MnH2C6O4S (C2/c) by r2SCAN+rVV10 and HSE06 -> electronic permittivity 3.00, ionic permittivity 1.63, refractive index 1.73, birefringence 0.344, reflectance below the gap 0.072, electronic polarisability 16.2 Å³ per formula unit
Pd₃Zn₂O₈ (C2/m, #12) by r²SCAN -> electronic permittivity 7.98, ionic permittivity 5.13, refractive index 2.82, birefringence 0.584, reflectance below the gap 0.228, electronic polarisability 24.4 Å³ per formula unit
AuCaSrSb (F4̄3m, #216) by r2SCAN and r2SCAN+rVV10 -> electronic permittivity 23.2, ionic permittivity 12.5, refractive index 4.82, birefringence 0.000, reflectance below the gap 0.431, electronic polarisability 23.5 Å³ per formula unit
Mg₂Ba₂Sb₃ (C2/m, #12) by r2SCAN and r2SCAN+rVV10 -> electronic permittivity 9.92, ionic permittivity 6.24, refractive index 3.15, birefringence 0.168, reflectance below the gap 0.268, electronic polarisability 42.5 Å³ per formula unit
Bi2MgPdO6 (P21/c) by r²SCAN -> electronic permittivity 7.57, ionic permittivity 24.9, refractive index 2.75, birefringence 0.352, reflectance below the gap 0.218, electronic polarisability 20.3 Å³ per formula unit
tetragonal Rb₂TeI₆ (P4/mnc, #128) by HSE -> electronic permittivity 5.16, refractive index 2.27, birefringence 0.085, reflectance below the gap 0.151, electronic polarisability 53.2 Å³ per formula unit
Mg4TeSe3 (R3m) by HSE -> electronic permittivity 4.44, refractive index 2.11, birefringence 0.006, reflectance below the gap 0.127, electronic polarisability 28.3 Å³ per formula unit
NaNO (P2₁/c, #14) by r²SCAN -> electronic permittivity 2.51, ionic permittivity 4.41, refractive index 1.58, birefringence 0.168, reflectance below the gap 0.051, electronic polarisability 2.77 Å³ per formula unit
Sc4Zr3O12 (P1) by r²SCAN -> electronic permittivity 4.61, ionic permittivity 20.3, refractive index 2.15, birefringence 0.037, reflectance below the gap 0.133, electronic polarisability 29.1 Å³ per formula unit
Sr₂GeP₂ (P2₁/c, #14) by r2SCAN and r2SCAN+rVV10 -> electronic permittivity 9.34, ionic permittivity 6.49, refractive index 3.06, birefringence 0.178, reflectance below the gap 0.257, electronic polarisability 22.6 Å³ per formula unit
CuN3 (I41/amd) by r2SCAN and r2SCAN+rVV10 (remark: has imaginary modes) -> electronic permittivity 6.77, refractive index 2.60, birefringence 0.988, reflectance below the gap 0.198, electronic polarisability 7.15 Å³ per formula unit, highest polar longitudinal frequency 2202 cm-1
hexagonal In₂ZnS₄ (P3̄m1, #164) by r2SCAN and r2SCAN+rVV10 -> electronic permittivity 6.11, ionic permittivity 4.42, refractive index 2.47, birefringence 0.053, reflectance below the gap 0.180, electronic polarisability 24.3 Å³ per formula unit; vs observed: In2ZnS4 (R3m): refractive index 2.5 (single crystal, at 480 nm, interference fringes at 10 micrometre wavelength); In2ZnS4 (phase not stated): electronic permittivity 6 (in the basal plane, 300 K, uniaxial (non-spinel) modification, infrared)
Ba3MnTa2O9 (P-3m1) by HSE -> electronic permittivity 4.25, refractive index 2.06, birefringence 0.018, reflectance below the gap 0.120, electronic polarisability 26.2 Å³ per formula unit
TiBa₂Se₂S₂ (I4/mmm, #139) by HSE -> electronic permittivity 8.76, refractive index 2.96, birefringence 0.340, reflectance below the gap 0.245, electronic polarisability 32.0 Å³ per formula unit
NbO₂ (P2₁/c, #14) by r²SCAN -> electronic permittivity 10.7, ionic permittivity 17.7, refractive index 3.27, birefringence 0.304, reflectance below the gap 0.282, electronic polarisability 6.41 Å³ per formula unit; vs observed: NbO2 (low-temperature phase (distorted rutile), I41/a): electronic permittivity 7.2 (in the basal plane, 298 K, IR reflectance oscillator fit)
CaTiWO6 (P-31c) by HSE -> electronic permittivity 4.19, refractive index 2.05, birefringence 0.389, reflectance below the gap 0.118, electronic polarisability 14.0 Å³ per formula unit
19H-SiC by HSE -> electronic permittivity 6.46, refractive index 2.54, birefringence 0.042, reflectance below the gap 0.189, electronic polarisability 3.18 Å³ per formula unit; vs observed: SiC (α (4H or 6H)): size of the birefringence 0.043 (single crystal, at 589 nm); SiC (α): electronic permittivity 6.7 (from n squared); SiC (α, P63mc): refractive index 2.55
Ti₄Ca₄GeSi₃O₂₀ (P1, #1) by r²SCAN -> electronic permittivity 4.15, ionic permittivity 59.7, refractive index 2.04, birefringence 0.204, reflectance below the gap 0.117, electronic polarisability 45.6 Å³ per formula unit
NbP₂S₈ (P4̄n2, #118) by r²SCAN -> electronic permittivity 4.87, ionic permittivity 1.42, refractive index 2.21, birefringence 0.369, reflectance below the gap 0.142, electronic polarisability 37.6 Å³ per formula unit
MoVSc₂O₆ (R3, #146) by r2SCAN+U and HSE06 -> electronic permittivity 5.08, ionic permittivity 10.2, refractive index 2.25, birefringence 0.029, reflectance below the gap 0.148, electronic polarisability 15.7 Å³ per formula unit
BaCuSi2O6 (I4/mmm) by HSE -> electronic permittivity 2.85, refractive index 1.69, birefringence 0.086, reflectance below the gap 0.066, electronic polarisability 12.7 Å³ per formula unit
ZnAgPO₄ (P2₁/c, #14) by r²SCAN -> electronic permittivity 2.95, ionic permittivity 3.91, refractive index 1.72, birefringence 0.010, reflectance below the gap 0.070, electronic polarisability 9.25 Å³ per formula unit
SnO2 (Pbcn) by HSE -> electronic permittivity 3.95, refractive index 1.99, birefringence 0.063, reflectance below the gap 0.109, electronic polarisability 4.27 Å³ per formula unit; vs observed: SnO2 (cassiterite, P42/mnm): size of the birefringence 0.096 (at 589 nm, mean value, natural mineral); SnO2 (rutile, P42/mnm): electronic permittivity 4 (directional average), refractive index 2.006
Bi₂RuNiZr₂ (I4̄2d, #122) by r²SCAN -> electronic permittivity 19.6, ionic permittivity 8.20, refractive index 4.43, birefringence 0.026, reflectance below the gap 0.399, electronic polarisability 26.1 Å³ per formula unit
hexagonal GaYO₃ (P6₃cm, #185) by HSE -> electronic permittivity 3.70, refractive index 1.92, birefringence 0.006, reflectance below the gap 0.100, electronic polarisability 6.94 Å³ per formula unit
RuYO₃ (Pnma, #62) by HSE -> electronic permittivity 6.46, refractive index 2.54, birefringence 0.059, reflectance below the gap 0.190, electronic polarisability 8.81 Å³ per formula unit
monazite-type CaSO₄ (P2₁/c, #14) by HSE -> electronic permittivity 2.64, refractive index 1.62, birefringence 0.038, reflectance below the gap 0.057, electronic polarisability 6.01 Å³ per formula unit; vs observed: CaSO4 (Cmcm): refractive index 1.57 (anhydrous); CaSO4 (anhydrite, Cmcm): electronic permittivity 2.5 (polycrystal, at optical frequencies), size of the birefringence 0.044 (single crystal, average value for the natural mineral)
RbLaW2O8 (C2/m) by HSE -> electronic permittivity 3.67, refractive index 1.92, birefringence 0.057, reflectance below the gap 0.099, electronic polarisability 19.8 Å³ per formula unit
TlSbP₂Se₆ (P2₁, #4) by r2SCAN and r2SCAN+rVV10 -> electronic permittivity 8.57, ionic permittivity 11.0, refractive index 2.93, birefringence 0.198, reflectance below the gap 0.241, electronic polarisability 46.2 Å³ per formula unit
Fe₂C₂N₃H₃F₅ (C2/c, #15) by HSE -> electronic permittivity 8.24, refractive index 2.87, birefringence 2.045, reflectance below the gap 0.233, electronic polarisability 27.1 Å³ per formula unit
Al₂CuAgTe₄ (I4̄2m, #121) by r2SCAN and r2SCAN+rVV10 -> electronic permittivity 8.17, ionic permittivity 1.71, refractive index 2.86, birefringence 0.069, reflectance below the gap 0.232, electronic polarisability 38.4 Å³ per formula unit
CuMgS₂O₈ (P2₁/c, #14) by HSE -> electronic permittivity 2.68, refractive index 1.64, birefringence 0.079, reflectance below the gap 0.058, electronic polarisability 11.9 Å³ per formula unit